| crystal | symmetry | system | lab value | functional | remark | result |
|---|---|---|---|---|---|---|
| CdSnF6 | R-3 | (0001) in-plane biaxial strain of +3% | - | PBE | without LO-TO splitting | highest phonon wavenumber at q = 0 (without LO–TO splitting) 574 cm^-1 |
| Y2O3 | P6/mmm | - | Y2O3 (cubic, Ia-3): band gap 5.6 eV | PBEsol | - | calculated smallest valence-to-conduction band gap at the same k-point 2.132 eV |
| K4CuAlF8 | C2/m | (001) in-plane biaxial strain of -2% | - | PBEsol | - | calculated band-gap energy 1.2 eV |
| TaSi5C6 | P3m1 | +3% biaxial strain in the (0001) plane, other dimensions held | - | RPBE | - | near-Fermi-level density of states (DOS, window half-width ≈ 0.4 eV) 0.166 states/eV per atom |
| Sn2VSe6 | - | sheet, +1.5% biaxial strain in its plane | - | PBE | - | electron work function 5.7 eV |
| Pb2ZrTiO6 | Pmm2 | -1% uniaxial strain along [001] | - | PBE | doubtful | directionally averaged hole effective mass (harmonic mean) 0.568 m₀ |
| PbS | - | sheet, on the lattice of PbSe | - | PBEsol | - | electron affinity 3.2 eV |
| Sn2CGe | R3m | - | - | LDA | - | volume per atom 22 Å^3/atom |
| ordered In0.5Ga0.5ClBr | C2/m | (100) in-plane biaxial strain of +2% | - | LDA | - | calculated smallest valence-to-conduction band gap at the same k-point 1.784 eV |
| Ge3Si3N8 | Pm | - | - | PBEsol | - | volume per atom 11 Å^3/atom |
| Zn2YNbO6 | Cc | - | - | PBE | - | volume per atom 14 Å^3/atom |
| CaGaSiH | P3m1 | - | volume 17.26 Å³/atom (diffraction) | PBE | - | volume per atom 18 Å^3/atom |
| ScInAlN3 | P3m1 | - | - | PET-OMAD-S (machine-learned potential) | - | bulk modulus B_0 210 GPa |
| ScSbSe2Te | R3m | - | - | PBE+D3(BJ) | without LO-TO splitting | highest phonon wavenumber at q = 0 (without LO–TO splitting) 255 cm^-1 |
| ordered MgBr1.5Cl0.5 | - | ultrathin sheet | - | r²SCAN | - | directionally averaged hole effective mass (harmonic mean) 0.798 m₀; mean in-plane stiffness (2D Young's modulus) 25.27 N/m |
| InAu3O2 | R-3m | - | - | PBEsol | doubtful | near-Fermi-level density of states (DOS, window half-width ≈ 0.2 eV) 0.045 states/eV per atom |
| MgLa4P4O | P-43m | - | - | MACE-MPA-0 (machine-learned potential) | - | G_VRH 34.94 GPa; VRH Young's modulus 89.49 GPa; C11 90.50 GPa; C12 56.78 GPa; C44 56.65 GPa |
| gamma-TiH | P42/mmc | +2.4% biaxial strain in the (001) plane | - | PBEsol | - | volume per atom 10 Å^3/atom |
| Ca3GeSe4 | Pm-3m | - | - | PBE | doubtful: it includes the strain energy of another functional's geometry | E_f -1.5 eV/atom |
| β-Mn2V2O7 | C2/m | +1.5% uniaxial strain along [100] | unstrained Mn2V2O7 (C2/m): volume 12.85 Å³/atom (diffraction) | SevenNet-0 (machine-learned potential) | - | volume per atom 13 Å^3/atom |
| NaInO2 | R-3m | - | - | PBEsol | - | electron band mass 0.27 m₀ |
| TiWCo6 | P4/mmm | - | - | EAM (force field) | without LO-TO splitting | highest phonon wavenumber at q = 0 (without LO–TO splitting) 318 cm^-1 |
| Hf2ZrWC4 | C2/m | (100) in-plane biaxial strain of -1.5% | - | r²SCAN | - | near-Fermi-level density of states (DOS, window half-width ≈ 0.2 eV) 0.274 states/eV per atom; energy difference ΔE with respect to the unstrained lattice 10.14 meV atom⁻¹; half-trace of the in-plane stress tensor (compression negative) -9.245 GPa |
| FeSi-type RuSi | P2_13 | - | - | PBEsol | - | G_VRH 107.1 GPa; VRH Young's modulus 277.8 GPa; C11 321.0 GPa; C12 181.6 GPa; C44 142.9 GPa |